Calculated properties

DFT-r2SCAN run on monoclinic Ga2InPSb2 (space group #8) (remark: doubtful: the gap is so narrow that the bands may be crossed or inverted) finished: calculated band gap = 0.11 eV
DFT-HSE06 run on 3R-indium(II) selenide, Pt on the In site (site 2 of 2), 1 in 14 (remark: doubtful) finished: calculated widest gap near the Fermi level = 0.647 eV [expt.: undoped InSe (R3m): band gap 1.35 eV (at an unstated temperature, from exciton peaks in transmission)]